Sr2CrN3 (P-1), (001) surface plane, t_film = 6.0 Å; DFT (r2SCAN); surface energy γ 0.95 J m-2
MoGeO2 (R-3m), (11-20) surface plane, t_film = 5.6 Å; r2SCAN+rVV10; surface energy γ 1.20 J m-2
VMo2 (I4/mmm); PBEsol+DMFT; largest screened d-shell local moment in the paramagnetic phase 0.107 μB; maximum short-time (τ = 0) d-shell moment 1.816 μB
Ca2PdNi3As4 (P-4m2), Au(Pd) defect, 1 in every 4 substituted; mBEEF; D(E) averaged from about 0.4 eV below to about 0.4 eV above EF 0.502 states/eV per atom
KBaHgSb (F-43m), neutral Ba(K) defect, 32-atom simulation cell, with respect to the elemental phases; DFT (r2SCAN) (remark: doubtful); formation enthalpy -0.43 eV
CdGa2HfO6 (P-3m1), (10-10) surface plane, t_film = 8.9 Å; hybrid DFT (HSE06); surface energy γ 0.60 J m-2
Sr3Ga2As4 (C2/m), Zn(Ga) defect, 1 in every 6 substituted; hybrid DFT (HSE06); D(E) averaged from about 0.4 eV below to about 0.4 eV above EF 0.176 states/eV per atom
BaSrCdPBi (Cmc21), (100) surface plane, t_film = 9.2 Å; hybrid DFT (HSE06); calculated electronic band gap 0.81 eV
HfFe4Pd (F-43m), neutral Hf-on-Fe antisite, 24-atom cell, from the pure elements; r2SCAN+rVV10 (remark: doubtful: it includes the strain energy of another functional's geometry); formation enthalpy 1.00 eV
chromium diboride (P63/mmc), neutral B(i) defect, chromium-rich, 48 atoms/cell; MACE-MPA-0 (machine-learned potential); formation enthalpy 1.54 eV
TaFeGe (P63mc), (11-20) surface plane, t_film = 6.1 Å; DFT (PBEsol) (remark: doubtful); magnetic moment 0.31 μB/atom
TiWCr2N2 (P4mm), (110) surface plane, t_film = 6.2 Å; hybrid DFT (HSE06); calculated electronic band gap 0.00 eV
IrAl3 (Cmcm), (010) surface plane, t_film = 9.5 Å; DFT (r2SCAN); average nearest-neighbor distance ⟨dNN⟩ 2.550 Å; height difference between the highest and lowest nuclei in the film 8.339 Å; min. internuclear distance 2.515 Å
Sc4Sb3S (Cmmm); PET-MAD-S 1.6 (machine-learned potential); Hill-averaged shear modulus GH 46.64 GPa; Young's modulus (Voigt–Reuss–Hill average) 114.3 GPa; Hill-averaged Poisson ratio 0.226; speed of sound (longitudinal, polycrystalline) 5.093 km/s; shear sound speed (polycrystalline) 3.032 km/s; Debye temperature derived from elastic moduli 348.3 K
Sr2RuCoSi2 (P-4m2); HSE12s; calculated electronic band gap 0.00 eV
UPdSb2 (P4/nmm), neutral U-on-Pd antisite, 32-atom cell; rVV10 (remark: doubtful: the cells may be in different spin or electronic states, so their differences needn't come from the stated change); D(E) averaged from about 0.4 eV below to about 0.4 eV above EF 1.409 states/eV per atom
Y3Ni2Si2 (Immm), (010) surface plane, t_film = 10.1 Å; DFT (r2SCAN); average nearest-neighbor distance ⟨dNN⟩ 2.529 Å; height difference between the highest and lowest nuclei in the film 8.194 Å; min. internuclear distance 2.264 Å
MgZnSnO4 (Cm), neutral Sn vacancy (6-fold site), 28-atom cell; hybrid DFT (HSE06); calculated HOMO-LUMO energy gap ΔEHL 0.085 eV; net spin magnetisation per cell 4 μB; largest on-site spin moment 0.716 μB
NaCoF3 (Pnma), (100) surface plane, t_film = 5.6 Å; DFT (PBEsol) (remark: not the ground state); electron affinity 4.39 eV
Cu4Al3GaSe2Te6 (P1); hybrid DFT (HSE06); calculated electronic band gap 0.82 eV
La2NiTiO6 (P21/c); hybrid DFT (HSE06); largest on-site spin moment 1.737 μB [experiment: ordered moment 2.05 μB (for Ni, 1.5 K, neutron powder diffraction)]
CaMn2Bi2 (P21/m), (010) surface, 4.0 Å film; hybrid DFT (HSE06) (remark: not the ground state); calculated electronic band gap 0.00 eV
HfSc2MnRu2 (I4/mmm); DFT (r2SCAN) (remark: doubtful: it includes the strain energy of another functional's geometry); formation energy -0.49 eV/atom
BaSrLaTaO6 (Cm); DFT (r2SCAN) (remark: doubtful: the cell and its end members may not have kept one structure); mixing enthalpy with respect to C2/m Ba2LaTaO6 and C2/m Sr2LaTaO6 5.378 meV/atom